When platinum germanide (PtGe) (space group #166) is calculated with DFT (PBEsol), the E_form is -0.4 eV atom⁻¹. When PtGe (Pnma) is measured, the formation enthalpy is -90.79 kJ/mol (direct synthesis calorimetry).
We ran r2SCAN+D3(BJ) on TiPtS₂Se₂ (space group #156) (-3% uniaxial deformation along [11̄00], cell otherwise fixed) and found that its lowest zone-center optical phonon frequency (negative if imaginary) is 31.55 1/cm.
We ran DFT (r2SCAN) on L12 Ni₃Ge (+1.6% [111] uniaxial strain) and found that its lowest zone-center optical phonon frequency (negative if imaginary) is 159.0 1/cm.
We ran DFT (PBEsol) on ordered Rb₀.₅K₀.₅Cl (space group #225) and found that its lowest zone-center optical phonon frequency (negative if imaginary) is 94.58 1/cm, its direction-averaged optical dielectric constant is 2.716, its mean long-wavelength refractive index is 1.648 and its refractive index difference n_e − n_o is 0.000.
When Hf2N2Se (space group C2/m) is calculated with SOGGA11, the theoretical band-gap energy is 0.8 eV.
We ran HSE12s on titanium indium nitride (Ti₂InN) (space group #166) and found that its theoretical band-gap energy is 0.0 eV. Experiment gives Ti2InN (Cr2AlC type, P63/mmc) a band gap of 0 eV (a metal, no gap).
When intermetallic Ta₂NbRu₆Pt₃ (space group #12) (external pressure of 4 GPa) is calculated with SevenNet-0 (machine-learned potential), the lowest zone-center optical phonon frequency (negative if imaginary) is 57.63 1/cm.
When platinum lead bismuth oxide (PtPbBiO₆) (space group #149) is calculated with hybrid DFT (HSE06), the mean density of states in a window of roughly ±0.2 eV centred on E_F is 0.277 states/eV per atom.
When intermetallic Ru₂AuAl₃ (space group #123) is calculated with rMS-RPBEl, the mean density of states in a window of roughly ±0.2 eV centred on E_F is 0.219 states/eV per atom.
When LiSrAs (space group P-6m2) (on the lattice of LiBaAs) is calculated with DFT (PBEsol), the theoretical E_g (direct) is 0.685 eV.
When Lu₂C₃N₆ (space group #155) is calculated with DFT (r2SCAN), the direction-averaged optical dielectric constant is 3.649, the mean long-wavelength refractive index is 1.910 and the refractive index difference n_e − n_o is 0.589.
We ran PET-OMat-S (machine-learned potential) on ordered Ga₀.₂₅Al₀.₇₅P₀.₇₅Sb₀.₂₅ (space group #8) (-3% [010] uniaxial strain) and found that its lowest zone-center optical phonon frequency (negative if imaginary) is 57.10 1/cm.
We ran SCAN on ordered V₂BSn₀.₅Ge₀.₅ (space group #187) and found that its atomic volume is 13 Å^3/atom.
We ran hybrid DFT (HSE06) on magnesium tin chloride (MgSnCl₆) (space group #148) and found that its bulk modulus is 25 GPa.
When rhombohedral KNbO3 (space group R3m) (-1% biaxial strain in the (11-20) plane) is calculated with GW (G0W0 from HSE06), the theoretical band-gap energy is 3.9 eV.
When lead mercury zinc sulfide (PbHgZn₂S₄) (space group #160) is calculated with DFT (r2SCAN), the hole effective mass (harmonic mean over directions) is 0.563 m_e.